First-principles data

Calculations on Ag (Fm-3m) with PBE yield a polycrystalline Poisson's ratio ν (Hill average) of 0.363, a polycrystalline longitudinal sound velocity of 3.581 km s⁻¹, a polycrystalline transverse sound velocity of 1.661 km s⁻¹ and a Debye temperature from elastic constants of 213.1 K. When it is measured, the Poisson's ratio is 0.369, the longitudinal speed of sound is 3.6 km/s (isotropic), the transverse speed of sound is 1.59 km/s (from measured elastic properties) and the Debye temperature is 215 K (fcc).

With r2SCAN, we obtain for NaMoCs2F6 (Fm-3m) a polycrystalline Poisson's ratio ν (Hill average) of 0.279, a polycrystalline longitudinal sound velocity of 3.842 km s⁻¹, a polycrystalline transverse sound velocity of 2.128 km s⁻¹ and a Debye temperature from elastic constants of 273.3 K.

With PBEsol, we obtain for OsHf (Pm-3m) a polycrystalline Poisson's ratio ν (Hill average) of 0.280, a polycrystalline longitudinal sound velocity of 4.754 km s⁻¹, a polycrystalline transverse sound velocity of 2.629 km s⁻¹ and a Debye temperature from elastic constants of 341.3 K.

With PBEsol, we obtain for cubic perovskite TiCaO3 a polycrystalline Poisson's ratio ν (Hill average) of 0.255, a polycrystalline longitudinal sound velocity of 9.211 km s⁻¹, a polycrystalline transverse sound velocity of 5.281 km s⁻¹ and a Debye temperature from elastic constants of 776.9 K. Measurements on TiCaO3 (Pnma) find a Debye temperature of 750 K. Measurements on TiCaO3 (perovskite, Pnma) find a Poisson's ratio of 0.25, a longitudinal speed of sound of 8.84 km/s (isotropic aggregate value) and a transverse speed of sound of 5.07 km/s (isotropic aggregate value).

Calculations on RuCoAl2 (Fm-3m) with PBEsol yield a polycrystalline Poisson's ratio ν (Hill average) of 0.258, a polycrystalline longitudinal sound velocity of 7.090 km s⁻¹, a polycrystalline transverse sound velocity of 4.047 km s⁻¹ and a Debye temperature from elastic constants of 580.5 K.

Calculations on cubic perovskite MnCsF3 with r2SCAN (remark: not the ground state) yield a polycrystalline Poisson's ratio ν (Hill average) of 0.293, a polycrystalline longitudinal sound velocity of 4.826 km s⁻¹, a polycrystalline transverse sound velocity of 2.612 km s⁻¹ and a Debye temperature from elastic constants of 343.3 K.

Calculations on Cu3Pt (Pm-3m) (same cell size and shape as PtNi3) with PBE yield a polycrystalline Poisson's ratio ν (Hill average) of 0.359, a polycrystalline longitudinal sound velocity of 4.943 km s⁻¹, a polycrystalline transverse sound velocity of 2.315 km s⁻¹ and a Debye temperature from elastic constants of 337.0 K.

Calculations on perovskite MgKF3 (Pm-3m) with r2SCAN yield a polycrystalline Poisson's ratio ν (Hill average) of 0.231, a polycrystalline longitudinal sound velocity of 6.889 km s⁻¹, a polycrystalline transverse sound velocity of 4.077 km s⁻¹ and a Debye temperature from elastic constants of 579.0 K. Experiment gives MgKF3 (Pm-3m) a Poisson's ratio of 0.234 (cubic perovskite, 298 K, Hill average of single-crystal elastic constants, ultrasonic pulse), a longitudinal speed of sound of 6.683 km/s (perovskite, single crystal, 298 K, Hill average of single-crystal constants, ultrasonic pulse), a transverse speed of sound of 3.934 km/s (perovskite, single crystal, 293 K, Hill average of single-crystal constants, ultrasonic pulse) and a Debye temperature of 557 K (perovskite, single crystal, 298 K, from elastic constants, from Hill average velocities, ultrasonic pulse).